Compound	Symmetry	Case	expt.	Method	Remark	Result
Nb$_2$Ru$_3$Ti$_2$W	P4mm	-	-	DFT (r2SCAN)	-	density 10.32 g/cm³; mean distance to the nearest neighbour 2.698 Å; lattice constant a 3.136 Å; lattice constant c 12.57 Å; mean distance from the Nb site to its first shell of neighbours 2.849 Å
Cr2Co3Ir3	Fmmm	+2.25% uniaxial strain along [100]	-	DFT (PBEsol)	doubtful	volume 12.1 Å³/atom
Ba$_2$Br$_3$I$_3$Pb	P$\bar{6}$	-	-	PET-OMAD-S (machine-learned potential)	-	energy relative to the P-62m order -3.482 meV/atom
Cu$_2$GdP$_2$	I4/mmm	-	-	hybrid DFT (HSE06)	-	net moment 1.40 μB/atom
A15 Nb3Si	Pm-3n	-0.75% biaxial strain in the (001) plane	unstrained Nb3Si (Pm-3m): volume = 18.79 Å³/atom (diffraction)	OFR2	-	volume 16.1 Å³/atom
MnTe	F-43m	-1.5% biaxial strain in the (111) plane	unstrained MnTe (hexagonal, P63/mmc): density = 6 g/cm³ (298 K); unstrained MnTe (α, zinc blende, F-43m): a = 6.338 Å (298 K)	DFT (PBEsol)	-	lattice constant a 6.211 Å; density 5.062 g/cm³; mean distance to the nearest neighbour 2.689 Å; shortest distance from Te to its first shell of neighbours 2.689 Å; longest distance from Te to its first shell of neighbours 2.694 Å; strain normal to the (111) plane 1.500 %
Au$_3$Nb$_4$	P6/mmm	-	-	hybrid DFT (HSE06)	-	bulk modulus 191 GPa
CCrWZr	P$\bar{6}$m2	-	-	SevenNet-l3i5 (machine-learned potential)	-	volume 14.1 Å³/atom
CdHgTe$_6$Zn$_4$	P3m1	-	-	MACE-MPA-0+D3(BJ) (machine-learned potential)	-	shear modulus (Hill average) 16.37 GPa; Young's modulus (Hill average) 44.12 GPa; elastic constant C11 71.10 GPa; elastic constant C12 40.76 GPa; elastic constant C13 29.81 GPa; elastic constant C33 90.51 GPa
Ba4CuAuAs2	P4/mmm	-	-	PET-OMat-S (machine-learned potential)	-	volume 32.3 Å³/atom
C$_2$Nb$_4$Pb	R$\bar{3}$m	-	-	PET-MAD-S 1.6 (machine-learned potential)	doubtful: the cell is unstable against strain in DFT	bulk modulus 157 GPa
Al$_3$Ca$_2$MgNi$_4$	P$\bar{4}$m2	ε = +1.6% along [001], all other strain components zero	-	PET-OMAD-S (machine-learned potential)	-	energy relative to the unstrained cell 1.400 meV/atom; uniaxial stress, positive in tension 1.649 GPa
Ga$_5$NP$_4$	Imm2	-	-	GFN1-xTB (tight binding)	-	volume 20.5 Å³/atom
CoPd	R-3m	at 10 GPa	-	EAM (force field)	-	volume 12.6 Å³/atom
BeMg3S2Se2	R3m	-	-	hybrid DFT (HSE06)	-	calculated smallest direct gap 3.575 eV
Au$_7$Ru	I4/mmm	-	-	DFT (r2SCAN)	-	net moment 0.00 μB/atom
SrTe$_6$Zn$_5$	C2/m	-	-	DFT (PBEsol)	doubtful: the gap is so narrow that the bands may be inverted	mean electron mass 0.34 m_e
AgF$_2$H	P6$_3$/mmc	(0001) plane strained biaxially by +1.6%	-	HISS	doubtful	hole mass (harmonic mean over directions) 4.685 m_e
Sr2In6Si	P-3m1	-	-	DFT (r2SCAN)	-	bulk modulus 43 GPa
Al$_7$Ta$_6$	R$\bar{3}$m	-	-	DFT (PBEsol)	-	volume 15.9 Å³/atom
Fe$_5$Si	P$\bar{6}$2m	keeping the Ni$_5$Si lattice	-	DFT (r2SCAN)	-	net moment 1.98 μB/atom
Nb$_3$Si$_2$Sn$_2$V	P$\bar{6}$m2	-	-	DFT (PBEsol)	-	volume 18.1 Å³/atom
Ge$_2$O$_6$SrZn	R$\bar{3}$	-	-	hybrid DFT (HSE06)	-	volume 13.2 Å³/atom
As$_2$BaCu$_4$	R$\bar{3}$m	(0001) plane strained biaxially by -1.6%	-	hybrid DFT (HSE06)	-	density of states within about 0.2 eV of the Fermi level 0.155 states/eV per atom